crystal & symmetry & case & method & result & experiment \\
\hline
rhombohedral Te & R-3, No. 148 & under 1 GPa & HSE06 hybrid DFT & unit cell dimension a 12.21 Å; c 4.782 Å; crystal density 6.179 g cm⁻³; avg. NN distance rNN 2.800 Å; minimum distance from Te to its nearest neighbors 2.800 Å; d_max from Te to its first coordination shell 3.493 Å & Te (rhombic) at ambient pressure: density 6.24 g/cm³ (293 K) \\
tetragonal Re₄Cr₃ & I4/mmm, No. 139 & - & r2SCAN meta-GGA & unit cell dimension a 2.962 Å; c 21.23 Å; crystal density 16.06 g cm⁻³; avg. NN distance rNN 2.538 Å; minimum distance from Re to its nearest neighbors 2.558 Å; d_max from Re to its first coordination shell 3.188 Å & - \\
MoNiAg2Al6 & Amm2 & - & r2SCAN meta-GGA & unit cell dimension a 4.481 Å; b-axis length 4.450 Å; c 14.95 Å; crystal density 5.930 g cm⁻³; avg. NN distance rNN 2.590 Å; minimum distance from Al to its nearest neighbors 2.448 Å & - \\
Ti5Pd & P4/mmm & +1.6% uniaxial strain along [001] & r2SCAN meta-GGA & unit cell dimension a 2.901 Å; c 11.96 Å; crystal density 5.703 g cm⁻³; avg. NN distance rNN 2.825 Å; minimum distance from Pd to its nearest neighbors 2.782 Å; d_max from Pd to its first coordination shell 2.901 Å & - \\
FeBi2F8 & C2/m & +1% biaxial strain in the (001) plane & HSE06 hybrid DFT & unit cell dimension a 10.09 Å; b-axis length 7.414 Å; c 4.736 Å; crystal density 6.263 g cm⁻³; avg. NN distance rNN 2.110 Å; minimum distance from Bi to its nearest neighbors 2.137 Å & - \\
gamma′-Co₃Ti & - & uniaxial strain ∥ [111]: +1.6% & GGA-PBEsol & unit cell dimension a 3.564 Å; crystal density 8.245 g cm⁻³; avg. NN distance rNN 2.503 Å; minimum distance from Ti to its nearest neighbors 2.503 Å; d_max from Ti to its first coordination shell 2.536 Å & unstrained Co3Ti (Pm-3m): a = 3.571 Å (diffraction) \\
tetragonal Ga₄ZnLiCo₆ & I4/mmm, No. 139 & - & r2SCAN meta-GGA & unit cell dimension a 4.014 Å; c 16.86 Å; crystal density 8.616 g cm⁻³; avg. NN distance rNN 2.425 Å; minimum distance from Li to its nearest neighbors 2.460 Å; d_max from Li to its first coordination shell 2.839 Å & - \\
tetragonal Pd₅MnCd₄ & P4/mmm, No. 123 & ferromagnetic & GGA-PBEsol & unit cell dimension a 2.997 Å; c 17.88 Å; crystal density 10.73 g cm⁻³; avg. NN distance rNN 2.752 Å & - \\
orthorhombic WAs & Cmcm, No. 63 & (001) biaxial strain, ε = -1.5% & r2SCAN meta-GGA & unit cell dimension a 3.216 Å; b-axis length 8.878 Å; c 13.15 Å; crystal density 13.74 g cm⁻³; avg. NN distance rNN 2.549 Å; minimum distance from As to its nearest neighbors 2.498 Å & - \\
tetragonal V₂Sr₃Se₇ & I4/mmm, No. 139 & - & GGA-PBEsol & unit cell dimension a 4.716 Å; c 26.40 Å; crystal density 5.191 g cm⁻³; avg. NN distance rNN 2.624 Å; minimum distance from V to its nearest neighbors 2.379 Å; d_max from V to its first coordination shell 2.470 Å & - \\
trigonal In₃Ni₂ & P-3m1, No. 164 & uniaxial strain ∥ [0001]: +2.4% & r2SCAN meta-GGA & unit cell dimension a 4.353 Å; c 5.444 Å; crystal density 8.586 g cm⁻³; avg. NN distance rNN 2.653 Å; minimum distance from In to its nearest neighbors 2.630 Å; d_max from In to its first coordination shell 3.160 Å & unstrained In3Ni2 (P-3m1): a = 4.387, c = 5.295 Å (diffraction) \\
orthorhombic SiO₂ & P2₁2₁2₁, No. 19 & (010) biaxial strain, ε = +2% & r2SCAN meta-GGA & unit cell dimension a 7.068 Å; b-axis length 7.194 Å; c 7.084 Å; crystal density 2.216 g cm⁻³; avg. NN distance rNN 1.612 Å; minimum distance from Si to its nearest neighbors 1.612 Å & unstrained SiO2 (phase not stated): density 2.65 g/cm³ (crystalline) \\